Computed values

SevenNet-0 (machine-learned potential) gives trigonal TiVMn4 (P-3m1) a bulk modulus of 229 GPa. rSCAN predicts that rhombohedral Ag3AsO3 (R3c) has a hole mass (harmonic mean over directions) of 1.095 m_e. PBEsol+DMFT predicts that Rh6CoCuGa8 (I4/mmm) has a largest lasting moment of a d shell in the paramagnet of 0.438 μB, a largest instantaneous moment of a d shell of 1.415 μB and a mass enhancement of the quasiparticles of 1.321. optB88-vdW predicts that β-oxygen (O) (pressurized to 1.5 GPa) has a net magnetic moment of 1.00 μB per atom. SevenNet-0 (machine-learned potential) predicts that MoN (F-43m) has a volume of 12.8 Å³ per atom. When MoN (P63mc) is measured, the volume is 10.01 Å³/atom (diffraction). DFT-PBEsol gives rhombohedral IrF3 (R-3c) (remark: doubtful) a mean electronic relative permittivity of 6.803 and a long-wavelength refractive index (mean over directions) of 2.608. DFT-PBEsol gives orthorhombic MnCo2Al2Ga2 (Fmm2) a density of 6.727 g/cm³, a mean distance to the nearest neighbour of 2.418 Å, a lattice constant a of 7.963 Å, a lattice constant b of 7.967 Å and a lattice constant c of 11.40 Å. LMBJ gives perovskite KTaO3 (remark: doubtful) a hole mass (harmonic mean over directions) of 1.836 m_e. HSE12s gives L12 TiNi3 (remark: doubtful: the average over energy may be far from the value at the Fermi level itself, and can even change the other way) a density of states within about 0.2 eV of the Fermi level of 0.327 states/eV per atom. vdW-DF-C09 gives tetragonal S (P41212) (pressurized to 4 GPa) a volume of 18.7 Å³ per atom. In the lab, S (Fddd) at ambient pressure shows a volume of 26.15 Å³/atom (293 K, diffraction). DFT-PBEsol predicts that trigonal Ru2IrO6 (P-3m1) has a volume of 9.3 Å³ per atom. PET-OMat-S+D3(BJ) (machine-learned potential) gives triclinic C17H22B10 (P-1) (pressurized to 0.5 GPa) a volume of 8.8 Å³ per atom. Measurements on C17H22B10 (P-1) at ambient pressure find a volume of 9.63 Å³/atom (293 K, diffraction). AM05 predicts that tetragonal TiMnPd6 (P4/mmm) (pressurized to 10 GPa) has a density of states within about 0.2 eV of the Fermi level of 0.694 states/eV per atom, a spin polarisation near the Fermi level of 24.76 % and a largest spin moment on one atom of 3.748 μB. DFT-PBEsol predicts that Mg2AgAu3Cd10 (Cm) has a volume of 19.6 Å³ per atom. TPSS predicts that pyrite-type PdSe2 (pressurized to 4 GPa) has a density of states within about 0.4 eV of the Fermi level of 0.553 states/eV per atom. rev-vdW-DF2 gives trigonal Ti2WS2Se4 (P3m1) (lattice parameters set to Nb2WS2Se4 values) a computed band gap of 0.00 eV. rev-vdW-DF2 predicts that trigonal HfW2O8 (P-3m1) has a lattice constant a of 5.909 Å, a lattice constant c of 5.892 Å, a density of 6.283 g/cm³, a mean distance to the nearest neighbour of 1.810 Å, a shortest distance from O to its first shell of neighbours of 1.744 Å and a longest distance from O to its first shell of neighbours of 1.812 Å. HSE12s predicts that NbV5 (Cmmm) (remark: doubtful: it relaxed to a cell whose proportions differ from the given one's by over 8%) has a computed band gap of 0.00 eV. LAK predicts that orthorhombic NiSi (Pmmm) has a density of states within about 0.4 eV of the Fermi level of 0.336 states/eV per atom. DFT-HSE06 predicts that rhombohedral ZnTiO3 (R32) has a density of 5.144 g/cm³ and a mean distance to the nearest neighbour of 1.942 Å. In experiments on ZnTiO3 (R-3), the density is 5.16 g/cm³. DFT-PBEsol predicts that orthorhombic TiMo5 (Cmmm) has a bulk modulus of 253 GPa. r2SCAN+D3(BJ) gives rhombohedral Sb3Se4 (R-3m) (uniaxial strain ε = -1.2% along [11-20]) a density of states within about 0.2 eV of the Fermi level of 0.377 states/eV per atom, an energy relative to the unstrained cell of -0.579 meV/atom and a uniaxial stress, positive in tension of 0.693 GPa. AM05 predicts that monoclinic Ba4Sn2Bi5 (P2/m) has a density of states within about 0.4 eV of the Fermi level of 0.487 states/eV per atom. r2SCAN+D3(BJ) predicts that monoclinic NbNO2F6 (C2/m) (remark: doubtful) has a mean distance to the nearest neighbour of 1.673 Å, a lattice constant a of 8.866 Å, a lattice constant b of 5.984 Å, a lattice constant c of 4.979 Å, a β of the conventional cell of 91.48 ° and a mean distance from the Nb site to its 6 nearest neighbours of 1.906 Å.